## Lu2NbBiO8 [C2]
PBEsol results
remark: without LO-TO splitting
highest optical phonon frequency at Γ: 758 cm^-1

## Sr3Ag2Sn2P4 [P-3m1]
PBEsol results
mass density: 5.347 g/cm³
average nearest-neighbour interatomic distance: 2.791 Å
a: 4.589 Å
lattice constant c: 14.31 Å
⟨dNN⟩ (Sn site, 4-fold coordination): 2.654 Å

## CaAsO2Cl [P21/m]
LDA results
hole eff. mass (directional harmonic avg.): 1.216 m_e

## Fe2PtPd [P4/mmm], (001) in-plane biaxial strain of +2.4%
HISS results
remark: doubtful: it relaxed to a cell whose proportions differ from the given one's by over 8%
density of electronic states g(E) within roughly 0.2 eV on either side of the Fermi level: 0.254 states/eV per atom
electron spin polarization in an energy window around EF: -33.49 %
maximum atom-resolved spin moment: 3.595 Bohr magnetons
total energy per atom referenced to zero strain: 8.287 meV per atom
mean in-plane stress σ∥ (positive = tensile): 2.985 GPa

## In2Sc2AlN5 [R3m], lattice parameters set to Y2Sc2AlN5 values
HSE06 results
computed minimum direct energy gap: 2.458 eV

## HfZrSi2O8 [I-4], -2.4% biaxial strain in the (001) plane
AM05 results
computed band gap Eg: 4.4 eV

## Ga2AlPAs2 [I-4m2]
r²SCAN results
a: 3.960 Å
lattice constant c: 16.78 Å
mass density: 4.383 g/cm³
average nearest-neighbour interatomic distance: 2.414 Å
shortest Al nearest-neighbour distance: 2.441 Å
longest Al bond length in the first coordination shell: 2.441 Å

## Mo2RhCo [Pmmm], +1.2% axial strain in the [001] direction
r²SCAN results
average volume per atom: 14 Å³ per atom

## CuHg2AlSeS3 [Cm]
PBEsol results
average volume per atom: 22 Å³ per atom

## Ga2AlN2As [P3m1]
PBEsol results
density of electronic states g(E) within roughly 0.4 eV on either side of the Fermi level: 0.137 states/eV per atom

## Al3P2As [P3m1], +1.5% axial strain in the [1-100] direction
r²SCAN results
avg. transverse strain εT: -0.361 %

## ordered Sn0.5Si0.5C3 [P3m1]
PET-OMat-S (machine-learned potential) results
shear modulus (VRH average): 94.36 GPa
E_VRH: 245.0 GPa
elastic stiffness c11: 312.1 GPa
elastic stiffness c12: 117.7 GPa
elastic stiffness c13: 129.8 GPa
elastic stiffness c33: 478.6 GPa

## KLiMg2Bi2 [P4mm]
AM05 results
average volume per atom: 32 Å³ per atom

## Nb3CN2 [I4/mmm]
PET-OMAD-S (machine-learned potential) results
remark: without LO-TO splitting
highest optical phonon frequency at Γ: 688 cm^-1

## AgAuAl2S4 [I-4]
HSE06 results
computed band gap Eg: 2.5 eV

## A15 V3Sn, (001) in-plane biaxial strain of +1%
HSE12 results
density of electronic states g(E) within roughly 0.2 eV on either side of the Fermi level: 0.589 states/eV per atom
total energy per atom referenced to zero strain: 4.089 meV per atom
mean in-plane stress σ∥ (positive = tensile): 4.184 GPa

## TiMoSi2 [Pmm2]
HSE06 results
density of electronic states g(E) within roughly 0.2 eV on either side of the Fermi level: 0.340 states/eV per atom
mean Fermi velocity ⟨vF⟩: 6.528 10⁵ m/s

## bixbyite diindium trioxide [Ia-3]
PET-OMAD-S+D3(BJ) (machine-learned potential) results
average volume per atom: 13 Å³ per atom
measured: volume = 12.94 Å³/atom (diffraction)

## Ta2CoRu5 [I4/mmm]
HSE06 results
density of electronic states g(E) within roughly 0.4 eV on either side of the Fermi level: 0.804 states/eV per atom

## Ti3Si [Cmcm]
r²SCAN results
density of electronic states g(E) within roughly 0.2 eV on either side of the Fermi level: 0.853 states/eV per atom

## CdSiF6 [R-3], +2% biaxial strain parallel to (10-10), zero out-of-plane strain
SevenNet-0 (machine-learned potential) results
lowest zone-centre optic mode frequency (negative when imaginary): 86.12 cm^-1

## Fe6SnPb5 [Imm2]
SevenNet-l3i5 (machine-learned potential) results
shear modulus (VRH average): 33.80 GPa
E_VRH: 89.60 GPa
highest Gamma-point phonon wavenumber of the calculated cell: 208.5 cm^-1
ΔE_mix vs. P6/mmm FeSn and P6/mmm FePb: -10.22 meV per atom
isotropic Poisson ratio (VRH): 0.325
longitudinal sound velocity vl (polycrystalline): 3.547 km/s

## CaYSeS [R3m], +3.6% shear strain between [0001] and [1-100]
r²SCAN results
density of electronic states g(E) within roughly 0.2 eV on either side of the Fermi level: 0.351 states/eV per atom
mean Fermi velocity ⟨vF⟩: 6.235 10⁵ m/s
total energy per atom referenced to zero strain: 5.932 meV per atom
tangential stress: 2.293 GPa

## Ba2ZrTiO6 [Fm-3m], +1.5% axial strain in the [111] direction
PBEsol results
total energy per atom referenced to zero strain: 2.347 meV per atom
σ (uniaxial, tension positive): 3.698 GPa

## In2NP [P3m1], (0001) in-plane biaxial strain of -1.5%
HSE06 results
computed band gap Eg: 0.0 eV

## HfZrMoNi [P4mm]
MACE-MPA-0 (machine-learned potential) results
elastic stiffness c44: 43.61 GPa
isotropic Poisson ratio (VRH): 0.327
longitudinal sound velocity vl (polycrystalline): 4.622 km/s
vt (polycrystal): 2.343 km/s
Debye characteristic temperature from elastic data: 300.8 K

## Hf2TaSi6 [C222]
r²SCAN results
formation energy per atom: -0.5 eV per atom

## BaScLiSSe2 [Cmcm], (100) in-plane biaxial strain of +2%
HSE06 results
computed band gap Eg: 2.2 eV

## Ag2Zn2In2Te3Se3 [P1]
HLE17 results
remark: doubtful
hole eff. mass (directional harmonic avg.): 0.834 m_e

## SrGeTeO6 [P312]
PBEsol results
remark: without LO-TO splitting
highest optical phonon frequency at Γ: 686 cm^-1

## Ge3Si5 [R3m], on the lattice of Sn3Si5
HISS+SOC results
computed minimum direct energy gap: 1.056 eV

## MgZrCo [Cmcm], external pressure of 3 GPa
LDA (VWN) results
density of electronic states g(E) within roughly 0.2 eV on either side of the Fermi level: 0.684 states/eV per atom